smithsonite (ZnCO3) (space group R-3c) (-3% biaxial strain in the (11-20) plane) was studied in r2SCAN (remark: without LO-TO splitting), where its highest Γ-point phonon frequency equals 1441 cm⁻¹. In the lab, unstrained ZnCO3 (R-3c) shows a highest zone-centre phonon of 1408 cm⁻¹ (powder, Raman).
Within vdW-DF-C09, In2BiSbO8 (space group Immm) (remark: without LO-TO splitting) is found to have a highest Γ-point phonon frequency of 678 cm⁻¹.
SrHfPt (space group P4/nmm) was studied in SevenNet-l3i5 (machine-learned potential) (remark: without LO-TO splitting), where its highest Γ-point phonon frequency equals 136 cm⁻¹.
Within PBEsol, vacancy-ordered double perovskite Rb2TiCl6 (space group Fm-3m) (remark: without LO-TO splitting) is found to have a highest Γ-point phonon frequency of 329 cm⁻¹.
Cu3PS4 (space group P-43m) was studied in PET-OMAD-S (machine-learned potential) (remark: without LO-TO splitting), where its highest Γ-point phonon frequency equals 442 cm⁻¹. In the lab, Cu3PS4 (Pmn21) shows a highest zone-centre phonon of 539 cm⁻¹ (298 K, A' mode, IR and Raman).
Within r2SCAN, Cu3WAs2 (space group P-4m2) (on the lattice of CrCu3As2) (remark: without LO-TO splitting) is found to have a highest Γ-point phonon frequency of 269 cm⁻¹.
Within LDA, Ir2CuZn (space group C2/m) (remark: without LO-TO splitting) is found to have a highest Γ-point phonon frequency of 264 cm⁻¹.
Ba2H3Br (space group P-3m1) (+3% shear strain between [11-20] and [1-100]) was studied in PBEsol (remark: without LO-TO splitting), where its highest Γ-point phonon frequency equals 908 cm⁻¹.